{"compound": "Pt5Cu", "space_group": "Cmmm", "method": "HISS+SOC", "theoretical band gap [eV]": 0.0}
{"compound": "SnC (tin carbide)", "space_group": "#156", "system": "(0001) biaxial strain, ε∥ = +2.4%, ε⊥ = 0", "method": "hybrid DFT (HSE06)", "theoretical band gap [eV]": 1.3}
{"compound": "AgSc2Zn", "space_group": "#225", "method": "hybrid DFT (HSE06)", "theoretical band gap [eV]": 0.0}
{"compound": "BiCuOSe", "space_group": "#129", "system": "at 6 GPa", "method": "hybrid DFT (HSE06)", "theoretical band gap [eV]": 1.4, "experimental value": "BiCuOSe (ZrCuSiAs type, P4/nmm) at ambient pressure: band gap = 0.8 eV"}
{"compound": "TiSi4C5", "space_group": "Imm2", "method": "hybrid DFT (HSE06)", "theoretical band gap [eV]": 2.0}
{"compound": "Al2As3Ga", "space_group": "#156", "system": "constrained to the InAl2As3 lattice", "method": "hybrid DFT (HSE06)", "theoretical band gap [eV]": 1.5}
{"compound": "CdIn2O6Si", "space_group": "#148", "method": "optB88-vdW", "theoretical band gap [eV]": 1.3}
{"compound": "Cr4N", "space_group": "Cmmm", "system": "at 7.5 GPa", "method": "DFT (PBEsol)", "theoretical band gap [eV]": 0.0}
{"compound": "Li2Tl2STe3", "space_group": "C2", "method": "DD-r²SCANH", "theoretical band gap [eV]": 1.4}
{"compound": "rutile germania", "space_group": "#136", "method": "hybrid DFT (HSE06)", "theoretical band gap [eV]": 3.8, "experimental value": "band gap = 4.68 eV (rutile, 10 K, optical absorption)"}
{"compound": "Ta2Ru3IrAl2", "space_group": "P4mm", "method": "DFT (r2SCAN)", "theoretical band gap [eV]": 0.0}
{"compound": "Ba3O7Sc2", "space_group": "#139", "method": "hybrid DFT (HSE06)", "theoretical band gap [eV]": 0.0}
{"compound": "AlO4ScZn", "space_group": "#74", "system": "constrained to the ScZnGaO4 lattice", "method": "r²SCAN+D3(BJ)", "theoretical band gap [eV]": 3.9}
{"compound": "AlGe", "space_group": "#8", "method": "hybrid DFT (HSE06)", "theoretical band gap [eV]": 0.0}
{"compound": "Al4InP3Se3", "space_group": "Pmm2", "system": "on the lattice of Al4GaP3Se3", "method": "RS-DDH", "theoretical band gap [eV]": 2.0}
{"compound": "AlGaN2", "space_group": "#59", "system": "at 8 GPa", "method": "r²SCAN+D3(BJ)", "theoretical band gap [eV]": 3.0}
{"compound": "Al3CoGe2Sc3", "space_group": "#189", "system": "(10-10) biaxial strain, ε∥ = +1.5%, ε⊥ = 0", "method": "DFT-LDA", "theoretical band gap [eV]": 0.0}
{"compound": "In2AlP2As", "space_group": "I-4m2", "system": "on the lattice of Ga2AlP2As", "method": "MN15-L", "theoretical band gap [eV]": 1.4}
{"compound": "Ag4TiSe4", "space_group": "I-42m", "method": "TASK", "theoretical band gap [eV]": 1.7}
{"compound": "BaNiO3 (barium nickelate)", "space_group": "#186", "method": "hybrid DFT (HSE06)", "theoretical band gap [eV]": 3.2}
{"compound": "Al4AsInSb4", "space_group": "#8", "method": "TPSSh", "theoretical band gap [eV]": 1.4}
{"compound": "1T-molybdenum ditelluride", "space_group": "#164", "system": "constrained to the VTe2 lattice", "method": "HSE12", "theoretical band gap [eV]": 0.0, "experimental value": "unstrained MoTe2 (2H): band gap = 1.0 eV (indirect)"}
{"compound": "LiAlS2", "space_group": "I-42d", "method": "mBJ", "theoretical band gap [eV]": 4.9}
{"compound": "SrPbSb2O4Cl2", "space_group": "Amm2", "method": "DFT (PBEsol)", "theoretical band gap [eV]": 2.7}